Q: What does r2SCAN give for In2AlTe4 [I-4]?
A: The DOS within ~0.2 eV of E_F is 0.332 states/eV per atom.

Q: What does SevenNet-l3i5 (machine-learned potential) give for Y4FeNi3 [I4/mmm]?
A: The volume is 19.4 Å³/atom.

Experiment gives Ni (Fm-3m) a volume of 10.94 Å³/atom (diffraction).
Task: estimate the SevenNet-l3i5 (machine-learned potential) result for Ni [Im-3m].
Answer: volume 10.9 Å³/atom

Q: What does GW (G₀W₀@PBEsol) give for C14H8Se2 [P2_1/c, No. 14]?
A: The theoretical E_g (direct) is 3.989 eV.

Q: What does r2SCAN give for ZnSbAs [P3m1, No. 156] (-4.5% biaxial strain in the (0001) plane)?
A: The volume is 20.5 Å³/atom.

Task: estimate the rev-vdW-DF2 result for TiMn2Se6 [P-3m1, No. 164] (at 1 GPa).
Answer: volume 19.9 Å³/atom

Task: estimate the LDA result for CaCrO2 [P4/mmm, No. 123] (remark: not the ground state; doubtful).
Answer: spin polarization around the Fermi energy 52.67 %

Task: estimate the PBEsol+DMFT result for LaNiAl [P-6m2, No. 187].
Answer: largest long-lived d-shell local moment in the paramagnetic state 0.068 μB, largest instantaneous d-shell magnetic moment 1.002 μB and quasiparticle mass renormalisation 1.139

Task: estimate the PBEsol result for UWB4 [Cmmm, No. 65] (+3% biaxial strain in the (001) plane).
Answer: maximum first-shell U–neighbour separation r_max 3.204 Å and perpendicular strain ε_⊥ along the (001) normal -3.410 %

Measurements on Mg2Ge (Fm-3m) find a shear modulus of 46.8 GPa (Voigt average from measured stiffnesses), a C11 of 118 GPa (single crystal, 298 K, adiabatic), a C12 of 23 GPa (sound velocities) and a C44 of 46.5 GPa (sound velocities).
Task: estimate the r2SCAN result for antifluorite Mg2Ge [Fm-3m, No. 225].
Answer: arithmetic mean of the Voigt and Reuss shear moduli 50.15 GPa, polycrystalline Young's modulus (Hill) 116.2 GPa, single-crystal elastic constant C11 125.3 GPa, single-crystal elastic constant C12 22.29 GPa and single-crystal elastic constant C44 49.28 GPa

Task: estimate the r2SCAN result for SrCaPd2O6 [Amm2, No. 38] (-1.6% uniaxial strain along [010]).
Answer: hole effective mass m_h* harmonically averaged over directions 2.151 m_e, total energy per atom referenced to zero strain 2.841 meV atom⁻¹ and stress along the uniaxial loading direction (positive for tension) -4.563 GPa

Q: What does PBEsol give for FeIr3 [Pm-3m] (+0.8% uniaxial strain along [001])?
A: The stress along the uniaxial loading direction (positive for tension) is 2.859 GPa.

Q: What does MACE-MPA-0+D3(BJ) (machine-learned potential) give for Mg2SnO4 [C2/m, No. 12]?
A: The volume is 11.5 Å³/atom.

Q: What does MS0 give for LiTaOsSn [F-43m, No. 216]?
A: The hole effective mass m_h* harmonically averaged over directions is 0.475 m_e.

Q: What does SCAN give for Mg2HfGeO6 [R3, No. 146] (+1.2% uniaxial strain along [0001])?
A: The m_e* is 0.48 m_e.

Q: What does PET-MAD-S 1.6 (machine-learned potential) give for Mg2AgAlS4 [Fmm2, No. 42]?
A: The volume is 22.0 Å³/atom.

Task: estimate the PBEsol result for WIr2 [C2/m, No. 12].
Answer: DOS within ~0.2 eV of E_F 0.813 states/eV per atom, arithmetic mean of the Voigt and Reuss shear moduli 188.7 GPa, polycrystalline Young's modulus (Hill) 483.1 GPa, VRH Poisson's ratio 0.280, longitudinal sound velocity v_l (polycrystalline) 5.338 km/s and polycrystalline transverse sound velocity 2.950 km/s

Q: What does HSE06 give for Rb2LiBiF6 [Fm-3m, No. 225]?
A: The theoretical E_g (direct) is 6.705 eV.

Q: What does rev-vdW-DF2 give for CH4N2Te [P4/nmm]?
A: The arithmetic mean of the Voigt and Reuss shear moduli is 8.14 GPa, the polycrystalline Young's modulus (Hill) is 21.25 GPa, the single-crystal elastic constant C11 is 24.35 GPa, the single-crystal elastic constant C12 is 8.81 GPa and the single-crystal elastic constant C13 is 16.00 GPa.

In the lab, Kr (solid, Fm-3m) shows an electron mass of 0.5 m_e (from Wannier series of methyl iodide impurity, impurity absorption spectra).
Task: estimate the rVV10 result for Kr [Fm-3m, No. 225].
Answer: m_e* 0.42 m_e

Q: What does PET-OMAD-S (machine-learned potential) give for Sc6NiPt3Cu6 [P-6, No. 174] (at 3 GPa)?
A: The volume is 15.9 Å³/atom.

In experiments on WC (P-6m2), the formation enthalpy is -38 kJ/mol, or -0.197 eV/atom (298 K).
Q: What does RPA@r²SCAN give for WC [Fm-3m]?
A: The formation energy from the elements is 0.23 eV atom⁻¹.

Task: estimate the PBEsol result for Pt6CdAl [P4/mmm].
Answer: DOS within ~0.2 eV of E_F 0.783 states/eV per atom, arithmetic mean of the Voigt and Reuss shear moduli 76.90 GPa, polycrystalline Young's modulus (Hill) 208.2 GPa, single-crystal elastic constant C11 299.6 GPa, single-crystal elastic constant C12 211.8 GPa and single-crystal elastic constant C13 201.8 GPa

Q: What does PBEsol give for RuIr4Ni [Amm2, No. 38]?
A: The theoretical band gap E_g is 0.00 eV.

Task: estimate the vdW-DF3-opt1 result for HfCr6P4 [P-6m2, No. 187].
Answer: DOS within ~0.4 eV of E_F 1.060 states/eV per atom

Task: estimate the HSE06 result for Al3In2P2Sb3 [Cm, No. 8].
Answer: theoretical band gap E_g 1.49 eV

Task: estimate the TASK result for Sr4Hf3O10 [I4/mmm, No. 139] (at 15 GPa).
Answer: m_e* 0.49 m_e

Task: estimate the HSE06 result for RuNi2Ga [P4/mmm, No. 123] (remark: doubtful).
Answer: magnetic moment 0.69 μB/atom

Q: What does GLLB-SC give for CH6BF4N3 [R3m, No. 160] (at 6 GPa)?
A: The m_e* is 2.29 m_e.

Task: estimate the LDA result for L10 NiFe (remark: doubtful: it includes the strain energy of another functional's geometry).
Answer: energy per atom referenced to the P42/mmc structure -18.66 meV atom⁻¹

Task: estimate the r2SCAN result for CoPtPd6Si8 [Pm, No. 6] (remark: doubtful: it includes the strain energy of another functional's geometry).
Answer: formation energy from the elements -0.52 eV atom⁻¹

Q: What does HSE06 give for Ba4Ge3O10 [I4/mmm]?
A: The theoretical band gap E_g is 1.98 eV.